At the DD-RSH-CAM level, neutral v_Se (site 3 of 3) in ordered ZnS0.25Se0.75 (P3m1) (32-atom supercell) shows a calculated maximum bandgap in the neighbourhood of the Fermi energy of 2.518 eV and a calculated HOMO-LUMO gap of 2.518 eV.
At the GGA-PBEsol level, Rh_Nb in fergusonite YNbO4 (C2/c) (site fraction 1/4) shows a calculated maximum bandgap in the neighbourhood of the Fermi energy of 1.150 eV and a calculated HOMO-LUMO gap of 0.000 eV. When undoped YNbO4 (monoclinic fergusonite, C2/c) is measured, the band gap is 4.56 eV (powder, 300 K, diffuse reflectance).
According to HSE06 hybrid DFT, Ru_Ge in rutile GeO2 (P4_2/mnm) (site fraction 1/16) has a calculated maximum bandgap in the neighbourhood of the Fermi energy of 2.769 eV, a calculated HOMO-LUMO gap of 2.769 eV, a total spin moment m_s of the cell of 2 μB and a maximum atom-resolved spin moment of 1.301 μB. In experiments on undoped GeO2 (rutile, P42/mnm), the band gap is 4.68 eV (10 K, optical absorption).
At the PBEsol0 level, Sb2Se2Te (R-3m) shows a calculated maximum bandgap in the neighbourhood of the Fermi energy of 1.329 eV and a calculated HOMO-LUMO gap of 1.329 eV.
At the r²SCAN+D4 level, neutral F_i in Rb2MgCdF6 (Fm-3m) (30-atom supercell) shows a calculated maximum bandgap in the neighbourhood of the Fermi energy of 4.315 eV and a calculated HOMO-LUMO gap of 1.664 eV.
At the HSE06 hybrid DFT level, Pb_Fe in K2TlFeO4 (I-4) (site fraction 1/4) (remark: not the ground state; doubtful) shows a calculated maximum bandgap in the neighbourhood of the Fermi energy of 0.763 eV.
At the DD-r²SCANH level, orthorhombic AgCNS (Pnnm) shows a calculated maximum bandgap in the neighbourhood of the Fermi energy of 4.502 eV and a calculated HOMO-LUMO gap of 4.502 eV. In experiments on AgCNS (C2/c), the band gap is 3.4 eV (powder, nanostructure, diffuse reflectance).
According to MS1, Sc2GaAl2N5 (R-3m) has a calculated maximum bandgap in the neighbourhood of the Fermi energy of 1.691 eV and a calculated HOMO-LUMO gap of 1.691 eV.
According to HSE06 hybrid DFT, Ti_Sc in ScAl3C3 (P6_3/mmc) (site fraction 1/6) has a calculated maximum bandgap in the neighbourhood of the Fermi energy of 0.282 eV and a calculated HOMO-LUMO gap of 0.000 eV.
At the HSE06 hybrid DFT level, neutral v_K in CsKNaP (P-3m1) (32-atom supercell) shows a calculated maximum bandgap in the neighbourhood of the Fermi energy of 0.848 eV, a calculated HOMO-LUMO gap of 0.000 eV, a total spin moment m_s of the cell of 1 μB and a maximum atom-resolved spin moment of 0.171 μB.
According to PBE0, ordered InP0.5Sb0.5 (Pm) has a calculated maximum bandgap in the neighbourhood of the Fermi energy of 0.944 eV and a calculated HOMO-LUMO gap of 0.944 eV.
At the MS-PBEl level, Sn4PtS10 (P-3m1) shows a calculated maximum bandgap in the neighbourhood of the Fermi energy of 1.107 eV and a calculated HOMO-LUMO gap of 1.107 eV.
According to AM05, F_O (site 2 of 2) in In2CrAlO6 (R3) (dopant: F, 16.7%) (remark: doubtful: the moment doesn't fit the electron count, so bands are partly filled on this k-mesh) has a calculated maximum bandgap in the neighbourhood of the Fermi energy of 1.809 eV and a calculated HOMO-LUMO gap of 0.000 eV.
At the TASK level, Pd substituting for Nb in Mg3Nb6O11 (P-3m1) (1 in 12) shows a calculated maximum bandgap in the neighbourhood of the Fermi energy of 0.239 eV and a calculated HOMO-LUMO gap of 0.000 eV.
According to DD-PBE0, kesterite-type Cu2ZnSnS4 has a calculated maximum bandgap in the neighbourhood of the Fermi energy of 0.918 eV and a calculated HOMO-LUMO gap of 0.918 eV.
At the WC level, neutral v_S in LiLuS2 (R-3m) (28-atom supercell) shows a calculated maximum bandgap in the neighbourhood of the Fermi energy of 1.737 eV and a calculated HOMO-LUMO gap of 0.077 eV.